Task: estimate the DFT (PBE) result for Ca3Hg2Sn2Sr in P-4m2, no. 115 (-1.5% uniaxial strain along [001]) (remark: doubtful: the gap is so narrow that the bands may be crossed or inverted).
Answer: calculated band gap 0.10 eV

Task: estimate the PET-OMAD-S (machine-learned potential) result for AlAs2B in P-3m1, no. 164 (remark: doubtful: it includes the strain energy of another functional's geometry).
Answer: formation energy 0.18 eV per atom

Q: What does HSE06@PBE give for Hf5S6Se4 in P-3m1, no. 164 (P-3m1 order with 20% unlike pairs)?
A: The calculated band gap is 0.93 eV.
In the lab, HfS1.2Se0.8 (alloy, CdI2-type layered hexagonal, P-3m1) shows a band gap of 1.66 eV (300 K, optical absorption).

Task: estimate the DFT (PBE) result for thallium bismuth disulfide in R-3m, no. 166.
Answer: lowest optical phonon at the zone centre (negative if imaginary) 37.35 cm⁻¹

Q: What does GFN1-xTB (tight binding) give for C5GeSi4 in I-4m2, no. 119 (+2.4% uniaxial strain along [110]) (remark: doubtful)?
A: The hole mass (harmonic mean over directions) is 0.693 m_e.

Q: What does DFT (PBE) give for Ni3Pt in Cmmm, no. 65 (+3% shear strain between [010] and [100])?
A: The calculated band gap is 0.00 eV.

Q: What does DFT (PBEsol) give for Al3GaN6Sc2 in Cm, no. 8?
A: The density is 3.840 g/cm³, the mean distance to the nearest neighbour is 1.929 Å, the lattice constant a is 11.52 Å, the lattice constant b is 3.254 Å, the lattice constant c is 7.638 Å and the β of the conventional cell is 101.3 °.

Q: What does DFT (PBEsol) give for AlCdCuSc in F-43m, no. 216 (on the lattice of ScAuCdAl)?
A: The mean distance to the nearest neighbour is 2.874 Å and the mean distance from the Cu site to its 8 nearest neighbours is 2.874 Å.